Calculated properties

Calculations on ZrSnTe10 [Amm2] (at 8 GPa) with r2SCAN+rVV10 yield a lattice constant a of 12.48 Å, a lattice constant b of 3.845 Å, a lattice constant c of 14.04 Å, a density of 7.321 g/cm³, a mean distance to the nearest neighbour of 2.935 Å and a shortest distance from Te to its first shell of neighbours of 2.871 Å.

With PBEsol, we obtain for HfIrGa5 [P4/mmm] a density of states within about 0.2 eV of the Fermi level of 0.384 states/eV per atom, a shear modulus (Hill average) of 48.67 GPa, a Young's modulus (Hill average) of 129.3 GPa, an elastic constant C11 of 203.0 GPa, an elastic constant C12 of 60.75 GPa and an elastic constant C13 of 101.5 GPa.

Calculations on CoPtNi3Al3 [P4mm] with r2SCAN yield an elastic constant C33 of 225.5 GPa, an elastic constant C44 of 143.7 GPa, a Poisson's ratio (Hill average) of 0.332, a longitudinal speed of sound in a polycrystal of 5.785 km/s, a transverse speed of sound in a polycrystal of 2.899 km/s and an elastic Debye temperature of 424.5 K.

With r2SCAN-L, we obtain for VPt [P4/nmm] a formation energy of -0.40 eV/atom.

Calculations on Ta3Pd [Cmcm] with PBEsol yield a lowest optical phonon at the zone centre (negative if imaginary) of 52.50 cm⁻¹.

With BEEF-vdW, we obtain for In2LaPt [Cmcm] a volume of 24.6 Å³/atom.

With HSE06, we obtain for chalcopyrite CdSiAs2 [I-42d] (-2.25% biaxial strain in the (100) plane, other dimensions held) a calculated smallest direct gap of 1.670 eV, a hole mass (harmonic mean over directions) of 0.197 m_e, an energy relative to the unstrained cell of 13.00 meV/atom and a mean in-plane stress, positive in tension of -3.838 GPa. When unstrained CdSiAs2 (I-42d) is measured, the band gap is 1.55 eV.

With PET-OMat-S (machine-learned potential), we obtain for CrNiSn [F-43m] (remark: not the ground state; without LO-TO splitting) a highest zone-center phonon frequency of 216 cm-1.

With HSEsol+SOC, we obtain for La2Li2HfZrPt4 [C222] a calculated band gap of 0.00 eV.

With AM05, we obtain for Sr2Ni3 [P-3m1] a formation energy of -0.05 eV/atom.

Calculations on Tl2RbAsF6 [Fm-3m] with HSE06 yield an onset of strong absorption (10 per μm) of 6.514 eV, a reflectance at 589 nm of 6.325 %, a refractive index at 589 nm of 1.672, an extinction coefficient at 589 nm of 0.000, a refractive index at 193 nm of 2.283 and an extinction coefficient at 193 nm of 0.095.

With r2SCAN, we obtain for Hf5Ge3 [P63/mcm] (at 16 GPa) a density of states within about 0.4 eV of the Fermi level of 0.407 states/eV per atom.

Calculations on MgCu2SnS4 [P-42m] with PET-OMAD-S (machine-learned potential) yield a formation energy of -0.63 eV/atom.

Calculations on MoB3 [R-3m] with HSEsol yield a calculated band gap of 0.00 eV.

With rev-vdW-DF2, we obtain for TiZr3S4Se4 [P3m1] (+1% uniaxial strain along [1-100]) (remark: doubtful: the gap is so narrow that the bands may be crossed or inverted) a calculated band gap of 0.11 eV.

With r2SCAN, we obtain for In5N4Sb [R3m] a volume of 19.1 Å³/atom.

With rev-vdW-DF2, we obtain for S [Pnnm] (-3% biaxial strain in the (001) plane) a volume of 24.3 Å³/atom. As measured, unstrained S (Pnnm) has a volume of 26.05 Å³/atom (diffraction).

Calculations on NbI5 [P-1] (at 4 GPa) with LDA yield a hole mass (harmonic mean over directions) of 0.397 m_e.

With PBEsol, we obtain for Zr3Pd2Si3 [Cmcm] a density of states within about 0.4 eV of the Fermi level of 0.446 states/eV per atom.

Calculations on C7H7NO2S4 [P21/c] with MGGAC yield a calculated band gap of 1.78 eV.

Calculations on VNiCl4I2 [C2/m] with LDA yield a net magnetic moment of 0.00 μB/atom.

With PBEsol, we obtain for CuCo2Sn2 [Pmma] (-0.8% biaxial strain in the (100) plane) a net magnetic moment of 0.10 μB/atom.

Calculations on Ti2MnSe3S3 [Cm] with PBEsol yield a net magnetic moment of 0.32 μB/atom.

With HSE06, we obtain for rock-salt ScBi [Fm-3m] (remark: doubtful: it includes the strain energy of another functional's geometry) a formation energy of -0.86 eV/atom.